First-principles data

DFT-LDA run on O5Ta2 in #139 finished: volume = 18.6 Å³/atom; vs experiment: O5Ta2 (Pmmm): volume 12.73 Å³/atom (diffraction)
optB88-vdW run on C15 CaPt2 in Fd-3m, at 1.5 GPa finished: volume = 18.9 Å³/atom